DFT results

| formula | symmetry | method | result | measured |
|---|---|---|---|---|
| B2 LaZn | - | r2SCAN | lattice constant a 3.754 Å; density 6.413 g/cm³; mean distance to the nearest neighbour 3.251 Å | a = 3.76 Å (diffraction) |
| ordered Sn₀.₂₅Ge₀.₇₅I₂ | P-6m2 | rev-vdW-DF2 | lattice constant a 4.139 Å; lattice constant c 31.97 Å; density 4.733 g/cm³; mean distance to the nearest neighbour 3.101 Å | - |